First-principles data

| compound | space group | system | theory | remark | result | experiment |
|---|---|---|---|---|---|---|
| Au-Pt compound AuPt₅ | C2/m | 16 GPa | r2SCAN+rVV10 | - | calculated band gap 0.0 eV | - |
| CoN2 | P21/c | on the lattice of IrN2 | HSE06 hybrid DFT | - | largest spin moment on one atom 2.071 μB | - |
| BaLaS₂Br | P4/nmm | - | PBEsol+D3(BJ) | - | density of states within about 0.2 eV of the Fermi level 0.195 states/eV per atom | - |
| C26H10N4S4 | P-1 | - | r2SCAN+rVV10 | doubtful | electron effective mass 1.30 electron masses | - |
| BaZn₂Si (barium zinc silicide) | Pmmn | - | PET-OMat-S (machine-learned potential) | without LO-TO splitting | highest zone-center phonon 245 cm⁻¹ | - |
| Nb-W-Mo compound Nb₃W₂Mo₃ | Immm | -1% equibiaxial strain in (001) | DFT (PBEsol) | - | density of states within about 0.2 eV of the Fermi level 0.461 states/eV per atom; energy relative to the unstrained cell 4.273 meV/atom; mean in-plane stress, positive in tension -4.453 GPa | - |
| Ba₂SOCl₂ | C2 | - | rev-vdW-DF2 | - | lowest optical phonon at the zone centre (negative if imaginary) -80.79 cm⁻¹ | - |
| Sc-Rh-Cd-Al compound Sc₂Rh₄CdAl | P4/mmm | - | HSE06 hybrid DFT | - | volume 15 Å³ per atom | - |
| RbAlAsH | P6₃mc | at the lattice parameters of RbAlPH | DFT (PBEsol) | - | electron effective mass 0.45 electron masses | - |
| PbGe₂SeTe₂ | I4/mmm | - | SCAN | - | calculated smallest direct gap 0.565 eV | - |
| LiCa4TaNb2O12 | I4/mmm | - | MACE-MPA-0 (machine-learned potential) | - | formation energy -2.8 eV per atom | - |
| Cu₇Ni₂Sn₂Sb (copper nickel tin antimonide) | P3̄m1 | - | DFT (PBEsol) | - | calculated band gap 0.0 eV | - |
| Al₂H₂FBr₃ | P3m1 | - | r2SCAN+D3(BJ) | - | electron effective mass 0.70 electron masses | - |
| CaFeIrGe₂ (calcium iron iridium germanide) | F222 | I4̄m2-ordered | PBEsol+DMFT | - | largest lasting moment of a d shell in the paramagnet 1.366 μB; largest instantaneous moment of a d shell 2.108 μB; mass enhancement of the quasiparticles 2.363 | - |
| Pd-Au-Cu compound Pd₅AuCu₈ | Amm2 | - | r2SCAN meta-GGA | - | volume 13 Å³ per atom | - |
| Ge₂Sb₂Te₃S₂ | Cm | - | MACE-MPA-0 (machine-learned potential) | without LO-TO splitting | highest zone-center phonon 248 cm⁻¹ | - |
| Zr-Pd-Cu-In compound ZrPdCuIn | F4̄3m | - | DFT (PBEsol) | - | calculated band gap 0.0 eV | - |
| Ru | - | under uniaxial strain of +1.5% in the [112̄0] direction | EAM (force field) | - | volume 14 Å³ per atom | unstrained Ru (P63/mmc): volume 13.55 Å³/atom (diffraction) |
| CrSO6 | P4/mmm | - | CHGNet 0.3.0 (machine-learned potential) | - | lowest optical phonon at the zone centre (negative if imaginary) -597.2 cm⁻¹ | - |
| Ti-Ta-Co-Pt compound TiTaCo₄Pt₂ | Pmm2 | - | DFT (PBEsol) | - | lattice constant a 3.733 Å; lattice constant b 3.767 Å; lattice constant c 7.214 Å; density 13.99 g/cm³; mean distance to the nearest neighbour 2.540 Å | - |
| La₄FeCuCo₂Ge₈ | Cm | - | DFT (PBEsol) | - | calculated band gap 0.0 eV | - |
| Mg₂Y₂O₅ (magnesium yttrium oxide) | P6₃/mmc | - | HSE06 hybrid DFT | doubtful | hole mass (harmonic mean over directions) 1.443 m_e | - |
| Ti₇NbS₈ (titanium niobium sulfide) | P6̄m2 | - | r2SCAN meta-GGA | - | formation energy -1.6 eV per atom | - |
| WO2 | I41/amd | - | HSE12s | doubtful: it includes the strain energy of another functional's geometry | energy relative to the rutile structure 152.5 meV/atom | - |
| MnFeIr₂Co₂In₂ | P4̄m2 | P4̄m2 atomic arrangement with 100% mixed pairs | PBEsol+DMFT | - | largest lasting moment of a d shell in the paramagnet 3.815 μB; largest instantaneous moment of a d shell 3.941 μB | - |
| FeMn3Pd3 | Cm | - | DFT (PBEsol) | not the ground state | volume 14 Å³ per atom | - |
| V₄C₂GaSn | P6̄m2 | - | SCAN | - | density of states within about 0.2 eV of the Fermi level 0.607 states/eV per atom | - |
| cristobalite SiO₂ | P4₁2₁2 | - | rSCAN | doubtful: it includes the strain energy of another functional's geometry | energy relative to the P6222 structure -7.11 meV/atom | - |
| Au-Ag-Cu-Sn compound AuAg₄CuSn₄ | Pm | -2% equibiaxial strain in (001) | r2SCAN meta-GGA | doubtful | density of states within about 0.2 eV of the Fermi level 0.310 states/eV per atom | - |
| Na2SeS | P63mc | -1.6% biaxial strain in the (10-10) plane | HSE06 hybrid DFT | - | calculated band gap 1.9 eV | - |
| Fe₃RhSi₄ (iron rhodium silicide) | R3 | - | PET-OMat-S (machine-learned potential) | - | lowest optical phonon at the zone centre (negative if imaginary) 174.6 cm⁻¹ | - |
| CrPt | Pmma | - | HSE06 hybrid DFT | not the ground state; doubtful | calculated band gap 0.0 eV | - |